DFT results

We ran perturbation theory (r2SCAN) on In4S3 [C2/m] (temperature: 600, bands: hse06, carriers: holes, doping: 19) and found that its electronic relative permittivity ε_el provided to AMSET is 8.6.
In the lab, Co2TiSn (Fm-3m) shows an ordered moment of 1.03 μB (for Co, Moment per Co) and a saturation moment per atom of 0.4925 μB (L2_1 Heusler, 5 K, SQUID magnetometry). When Heusler Co2TiSn is calculated with DFT (r2SCAN), the largest atom-resolved magnetic moment is 1.25 μ_B, the μ_0M_s is 0.42 T, the magnitude of the spin polarisation of the Fermi-level density of states is 100 % and the ferromagnetic stabilization energy relative to the lowest competing magnetic order is 122 meV per magnetic atom.
When FeCoPt [I4mm] is calculated with DFT (r2SCAN), the ρ_calc is 13.27 g/cc, the energy above the convex hull of competing phases is 64 meV atom⁻¹, the atomization energy per atom is 5.23 eV atom⁻¹ and the Fermi-level density of states is 0.54 per eV per atom.
We ran hybrid DFT (HSE06) on Zn3BeS4 [Pmn21] and found that its theoretical direct gap E_g^dir is 4.04 eV.
When Mn2NTe [P4/nmm] is calculated with DFT (r2SCAN), the formation energy is -0.51 eV atom⁻¹.
We ran DFT (r2SCAN) on HfTa3N4 [P-6m2] and found that its lowest intraband plasma frequency over all polarization directions is 2.72 eV, its largest principal value of the plasma frequency tensor is 3.98 eV, its ρλ figure of merit is 15.1 10⁻¹⁶ Ω m², its (ρλ)_min (best transport axis) is 12.3 10⁻¹⁶ Ω m², its ρ × λ (worst-case axis) is 27.3 10⁻¹⁶ Ω m² and its rms electron velocity at the Fermi level is 3.57 10⁵ m/s.
We ran r2SCAN+U on Cu3HfTa3O11 [Cc] and found that its modulus of rigidity is 47 GPa and its Young's modulus is 130 GPa.
We ran r2SCAN+U on a (101)-oriented Y4Ni3ZrO14 surface [Pmna] (spin-restricted) (remark: may be polar) and found that its surface energy γ is 1.41 J/m².
We ran DFT (r2SCAN) on ordered MgSe0.2S0.8 [I4/mmm] and found that its ρ_calc is 3.00 g/cc, its energy above the convex hull of competing phases is 13 meV atom⁻¹ and its atomization energy per atom is 3.91 eV atom⁻¹.
When Bi9Sb4As3 [R-3m] is calculated with r2SCAN+rVV10, the magnetization M is 0.00 Bohr magnetons per atom.
When ZrTa3S8 [Pmma] is calculated with DFT (r2SCAN), the optical transmission window width above the lowest-energy plasmon is 0.00 eV, the width of the photon-energy range with indefinite permittivity is 0.00 eV, the C* (CIE L*C*h) is 6, the lightness index L* is 55, the colour coordinate a* is 1 and the b* value is -6.
When Ca7Ge4Cl28 [P-1] (gap: G0W0) is calculated with the Bethe-Salpeter equation (on r2SCAN's bands, from G0W0's gap), the theoretical lowest dipole-allowed excitonic transition energy (using the G_0W_0 gap) is 5.01 eV.
When InAs2O6 [P-31m] is calculated with r2SCAN+rVV10, the magnetization M is 0.00 Bohr magnetons per atom.
When lutetium tungstate [Pm] is calculated with DFT (r2SCAN), the modulus of rigidity is 10 GPa and the Young's modulus is 25 GPa.
When Li4Ir3F [P63/mmc] is calculated with r2SCAN+rVV10, the magnetization M is 0.00 Bohr magnetons per atom.
When h-MnScO3 is calculated with Boltzmann equation in r2SCAN+U, the wave-like tunneling fraction of the lattice thermal conductivity at room temperature from the Boltzmann transport equation with r2SCAN+U is 8.53 % and the mean relative phonon linewidth at room temperature (BTE, r2SCAN+U) is 1.95 %.
When Ti5HgB8 [P-6m2] is calculated with phonons alone in PBEsol, at 300 K, with spin-orbit coupling, the ρ_ph(300 K) with SOC is 12.37 micro-ohm cm and the electron λ_mfp (300 K, with SOC) is 20.8 nm.
When double perovskite Ba2ScSbO6 is calculated with r2SCAN, at 300 K with vibrations, the equilibrium volume at room temperature (r2SCAN + phonons) is 14.05 Å3/atom.
When Ti2Be2C3 [P-3m1] is calculated with phonons alone in r2SCAN, at 300 K, the r2SCAN electron mean free path at room temperature is 23.8 nm.
We ran r2SCAN+rVV10 on KAu11Ga20 [P4mm] and found that its formation energy is -0.21 eV atom⁻¹.
We ran strained cells' stresses (r2SCAN+rVV10) on Ag2In2Te3Se [C2] and found that its AMSET input longitudinal modulus is 64 GPa.
When NbSi [Cmcm] is calculated with phonons alone in r2SCAN, at 300 K, the r2SCAN electron mean free path at room temperature, including any spin-orbit correction is 4.1 nm and the ρ_ph(300 K) from r2SCAN with any SOC correction is 31.45 micro-ohm cm.
When the (010) surface of Li3InSn2 [Cmcm] is calculated with r2SCAN+rVV10, the vacuum work function is 3.15 eV.
When zinc metagermanate ilmenite is calculated with DFT (r2SCAN), the theoretical band-gap energy is 3.19 eV.
When C2H4B7N7 [Pm] is calculated with r2SCAN+rVV10, the atomic volume is 8.2 Å3/atom.
When a (010)-oriented HfPo2Te3 surface [Cmcm] is calculated with r2SCAN+rVV10, the surface energy γ is 0.13 J/m².
When Sm2O2(O2) [P-3m1] is calculated with DFT (r2SCAN), the formation energy is -3.03 eV atom⁻¹.
When RbInSn3Ge2 [Cmc21] (temperature: 300, bands: hse06, doping: 19) is calculated with r2SCAN's bands fitted to HSE06's (with spin-orbit coupling), the signed HSE06+SOC energy gap of the underlying bands (negative = overlap) is 0.14 eV.
When CuHg2GaTe4 [I-4] is calculated with hybrid DFT (HSE06), the theoretical band-gap energy is 0.61 eV.
We ran DFT (r2SCAN) on GaRh3O6 [R3] and found that its bulk modulus is 244 GPa.
When NdGdO3 [Pna21] is calculated with DFT (r2SCAN) (remark: without LO-TO splitting), the highest Γ-point phonon frequency is 570 cm-1.
We ran Boltzmann equation in r2SCAN+U on MnGe2O6 [P42/mnm] (temperature: 300) (remark: without scattering by spins) and found that its average κ_lat (r2SCAN+U, 300 K) is 37.5 W/m-K, its minimum over directions of the lattice thermal conductivity κ_l at room temperature from Boltzmann transport using r2SCAN with a Hubbard U correction is 33.03 W/m-K and its ratio of κ_ph along the most conductive direction to that along the least conductive (300 K, Boltzmann equation, r²SCAN+U) is 1.40.